Calculations on NbSb (P2₁3, no. 198) with DFT-HSE06 yield a formation energy of -0.3 eV/atom.
With DFT-r2SCAN, we obtain for SrRu2S6 (P-31m) a single-crystal elastic constant C44 of 67.71 GPa, a polycrystalline Poisson's ratio ν (Hill average) of 0.265, a longitudinal sound speed in the polycrystalline material of 6.050 km s⁻¹, a shear sound speed (polycrystalline) of 3.419 km s⁻¹ and an elastic Debye temperature θD of 423.9 K.
Calculations on ScNi₂ (Fd-3m, no. 227) (uniaxially strained by +2% along [001], zero transverse strain) with r²SCAN+rVV10 yield a density of states N(E) averaged over approximately EF ± 0.2 eV of 0.703 states/eV per atom, an energy difference ΔE with respect to the unstrained lattice of 3.622 meV per atom and a σ_uniaxial (tensile > 0) of 4.334 GPa.
Calculations on LiMgPtSb (F-43m) with BLYP yield a single-crystal elastic constant C44 of 26.35 GPa, a polycrystalline Poisson's ratio ν (Hill average) of 0.401, a longitudinal sound speed in the polycrystalline material of 3.482 km s⁻¹, a shear sound speed (polycrystalline) of 1.414 km s⁻¹ and an elastic Debye temperature θD of 180.0 K.
With rVV10, we obtain for Ge2SbTe2Se (Pm) a bulk elastic modulus of 24 GPa.
With DFT-r2SCAN, we obtain for MnFe₃ (P6₃/mmc, no. 194) a net magnetization of 3.1 Bohr magnetons per atom.
Calculations on YSn₂ (Cmcm, no. 63) (biaxial ε∥ = -1.2%, (001) plane) with DFT-PBEsol yield an average volume per atom of 25 Å3/atom.
Calculations on MnFePtPd (Imm2, no. 44) (in the MnFePtNi lattice) with optB88-vdW yield a density of states N(E) averaged over approximately EF ± 0.4 eV of 1.185 states/eV per atom and a max. atomic spin moment ms of 2.618 Bohr magnetons.
Calculations on C₂H₄N₂Se₂ (P2₁/c, no. 14) (at 1 gigapascals) with rVV10 (remark: doubtful) yield a hole effective mass mh* harmonically averaged over directions of 1.708 mₑ.
With PET-OMat-S (machine-learned potential), we obtain for InNi4Ga3 (R-3m) (+1.5% uniaxial strain along [11-20]) an average volume per atom of 13 Å3/atom.
Calculations on Rh₇Al (Fm-3m, no. 225) (biaxial ε∥ = -2.25%, (001) plane) with BEEF-vdW yield a density of states N(E) averaged over approximately EF ± 0.2 eV of 1.072 states/eV per atom, an energy difference ΔE with respect to the unstrained lattice of 17.36 meV per atom and a mean in-plane stress σ∥ (positive = tensile) of -8.771 GPa.
Calculations on InB₄P₃As₂ (R3m, no. 160) with r²SCAN+rVV10 yield an average volume per atom of 15 Å3/atom.
Calculations on Rh₅AgP (P4/mmm, no. 123) with DFT-r2SCAN yield a formation energy of -0.1 eV/atom.
With HISS, we obtain for GdCoPbSi₂ (Aem2, no. 39) a calculated band gap of 0.0 eV.
With DFT-PBEsol, we obtain for Zn₃GeO (Pm-3m, no. 221) a density of states N(E) averaged over approximately EF ± 0.2 eV of 0.320 states/eV per atom, a single-crystal elastic constant C11 of 109.6 GPa, a single-crystal elastic constant C12 of 92.60 GPa and a single-crystal elastic constant C44 of -14.67 GPa.
With DFT-HSE06, we obtain for MgMnIr₂ (R-3m, no. 166) a net magnetization of 0.0 Bohr magnetons per atom.
Calculations on Zr6Ge2N (P-31m) with DFT-HSE06 yield a single-crystal elastic constant C33 of 197.2 GPa, a single-crystal elastic constant C44 of 23.99 GPa, a polycrystalline Poisson's ratio ν (Hill average) of 0.375, a longitudinal sound speed in the polycrystalline material of 4.777 km s⁻¹, a shear sound speed (polycrystalline) of 2.136 km s⁻¹ and an elastic Debye temperature θD of 262.9 K.
With vdW-DF-cx, we obtain for AgCdHgBSe₄ (I-4, no. 82) a calculated band gap of 0.2 eV.
With DFT-r2SCAN, we obtain for SrLu₂HfO₆ (R-3, no. 148) (biaxial ε∥ = +1%, (0001) plane) an electron effective mass m* of 0.46 mₑ.
With DFT-HSE06, we obtain for triuranium octoxide (U₃O₈) (Cmmm, no. 65) (starting from the C222 structure) (remark: doubtful) a calculated band gap of 1.5 eV. As measured, U3O8 (Amm2) has a band gap of 1.89 eV (film, UV-vis spectroscopy).
With DFT-r2SCAN, we obtain for V₅Cu (P4/mmm, no. 123) (in the Nb₅Cu lattice) a mean nearest-neighbour distance of 2.753 Å and a mean bond length between the V site and its 14 nearest neighbours of 2.982 Å.
With LDA (VWN), we obtain for La₃CdO₄ (Pm-3m, no. 221) a density of states N(E) averaged over approximately EF ± 0.4 eV of 0.372 states/eV per atom.
Calculations on Mg₄ZnSeTe₄ (Cm, no. 8) with DFT-PBEsol yield an average volume per atom of 31 Å3/atom.
With DFT (LDA), we obtain for BaMoH₆ (R-3m, no. 166) a net magnetization of 0.3 Bohr magnetons per atom.
With PET-OMat-S (machine-learned potential), we obtain for Sr₄CoAg₃ (R-3m, no. 166) (remark: not the ground state; without LO-TO splitting) an ω_max(Γ) of 125 1/cm.
Calculations on LaGaB₂O₆ (R-3, no. 148) with AM05 yield a calculated direct band gap of 4.781 eV.
With r²SCAN+rVV10+SOC, we obtain for ScCu₃P₂ (P-3m1, no. 164) a density of states N(E) averaged over approximately EF ± 0.2 eV of 0.080 states/eV per atom.
Calculations on Mg₂LiAlTe₄ (I-42m, no. 121) with DFT-HSE06 yield a formation energy of -0.9 eV/atom.
Calculations on C₃H₅AuClN (P2₁/m, no. 11) (at 2 gigapascals) with r²SCAN+D3(BJ) (remark: doubtful: two programs disagree under rVV10) yield a hole effective mass mh* harmonically averaged over directions of 2.331 mₑ.
With DFT-r2SCAN, we obtain for rhodium silicide (RhSi) (C2/m, no. 12) a reflectivity at 589 nm of 47.69 %, a RI at 589 nm of 4.100, an extinction coefficient at 589 nm of 2.311, a RI at 193 nm of 2.594 and an extinction coefficient at 193 nm of 2.256.
With SevenNet-0 (machine-learned potential), we obtain for MgSb2O6 (P-421m) a single-crystal elastic constant C44 of 65.85 GPa, a polycrystalline Poisson's ratio ν (Hill average) of 0.286, a longitudinal sound speed in the polycrystalline material of 6.621 km s⁻¹, a shear sound speed (polycrystalline) of 3.627 km s⁻¹ and an elastic Debye temperature θD of 526.0 K.
With MACE-MPA-0 (machine-learned potential), we obtain for La₆Co₂Pd (P-31c, no. 163) a shear sound speed (polycrystalline) of 1.205 km s⁻¹ and an elastic Debye temperature θD of 125.4 K.